DFT results

At the rev-vdW-DF2 level, FeBN2 (P-6m2) shows a lattice constant a of 2.822 Å, a lattice constant c of 6.191 Å, a density of 3.681 g/cm³ and a mean distance to the nearest neighbour of 1.630 Å. At the DFT-PBEsol level, Bi1 Br1 O1 (Pnma) (under biaxial strain of +2.25% in the (001) plane) shows a lowest optical phonon at the zone centre (negative if imaginary) of 33.56 cm⁻¹, a mean electronic relative permittivity of 6.569 and a long-wavelength refractive index (mean over directions) of 2.563. Experiment gives Bi1 Br1 O1 (layered Bi1 Br1 O1, P4/nmm) a refractive index of 2.2 (nanostructure, at 1550 nm, in the basal plane, spectral ellipsometry).